DFT results

When β-cristobalite-type GeO2 [I-42d] (+2.4% uniaxial strain along [001]) is calculated with PET-MAD-S 1.6+D3(BJ) (machine-learned potential), the volume is 15.6 Å³ per atom. Experiment gives unstrained GeO2 (P42/mnm) a volume of 9.23 Å³/atom (diffraction). We ran SevenNet-0 (machine-learned potential) on TiZrNi [I4mm] and found that its volume is 16.8 Å³ per atom. We ran DFT (LDA) on KNa2YCl6 [R3] and found that its volume is 25.7 Å³ per atom. We ran optB86b-vdW on Rh6TaV [P4/mmm] and found that its volume is 14.0 Å³ per atom. When Mg4PbSeTe4 [I4/mmm] (at 4 GPa) is calculated with PET-OMAD-S (machine-learned potential), the volume is 24.4 Å³ per atom. We ran DFT (PBEsol) on TaCuSe2 [P63mc] and found that its volume is 18.2 Å³ per atom. We ran N12 on TaZr2HfN4 [P3m1] and found that its volume is 11.2 Å³ per atom. When wurtzite InAs (-0.8% uniaxial strain along [0001]) is calculated with DFT (r2SCAN), the volume is 28.4 Å³ per atom. As measured, unstrained InAs (F-43m) has a volume of 27.79 Å³/atom (diffraction). When RbCs2P [Fm-3m] is calculated with MACE-MPA-0+D3(BJ) (machine-learned potential), the volume is 37.7 Å³ per atom. When Ga3B2Bi5 [I-4m2] is calculated with hybrid DFT (HSE06), the volume is 27.1 Å³ per atom. We ran hybrid DFT (HSE06) on SrGe2S3 [P-3m1] and found that its volume is 22.4 Å³ per atom. When GaZnSrN [P4/nmm] is calculated with optB88-vdW, the volume is 18.9 Å³ per atom. We ran r2SCAN+rVV10 on MoRu3 [P63/mmc] and found that its volume is 13.9 Å³ per atom. We ran DFT (r2SCAN) on Al2CuTa3 [Pm] and found that its volume is 16.4 Å³ per atom. We ran rMS-RPBEl on AgIrTi2 [P4/mmm] and found that its volume is 15.9 Å³ per atom. We ran r2SCAN+D3(BJ) on SnHfSe2Te2 [P-3m1] and found that its volume is 28.4 Å³ per atom. When HfZr2TiO8 [Cmm2] is calculated with MACE-MPA-0 (machine-learned potential), the volume is 12.5 Å³ per atom. When Sb2Se3 [R-3c] is calculated with PET-MAD-S 1.6 (machine-learned potential), the volume is 30.2 Å³ per atom. In experiments on Sb2Se3 (Pnma), the volume is 27.09 Å³/atom (diffraction). When MgSe2 [R-3m] (+2.4% biaxial strain in the (0001) plane) is calculated with DFT (PBEsol), the volume is 25.4 Å³ per atom. We ran hybrid DFT (HSE06) on AlSe [Fm-3m] and found that its volume is 19.9 Å³ per atom. When FePt2Ni [P4/mmm] is calculated with DFT (r2SCAN), the volume is 13.5 Å³ per atom. We ran PET-MAD-S 1.6 (machine-learned potential) on SnSi3 [P2/m] and found that its volume is 23.5 Å³ per atom. When Bi2OSe2 [Cmc21] is calculated with DFT (r2SCAN), the volume is 25.1 Å³ per atom. When MgCd3Te4 [C2/m] is calculated with DFT (r2SCAN), the volume is 28.1 Å³ per atom.